Computed values

Task: estimate the PBEsol result for monoclinic YSc2Ga3N6 (No. 5) ((010)-plane biaxial strain: +1%).
Answer: electron band mass 0.46 m0

In experiments on unstrained SrTe (Fm-3m), the smallest direct gap is 3.6 eV (optical spectroscopy).
Q: What does GW (G₀W₀@PBE) give for rock-salt SrTe (Fm-3m) (-1.6% biaxial strain in the (001) plane)?
A: The calculated band gap E_g is 2.58 eV.

Measurements on unstrained GaN (wurtzite, P63mc) find a band gap of 3.4 eV (at Γ).
Task: estimate the HSE06@PBE result for α-gallium(III) nitride (+2% axial strain along [0001] at fixed cross-section).
Answer: calculated band gap E_g 2.96 eV

Q: What does AM05 give for Fe2CoNi (P2/m)?
A: The calculated band gap E_g is 0.00 eV.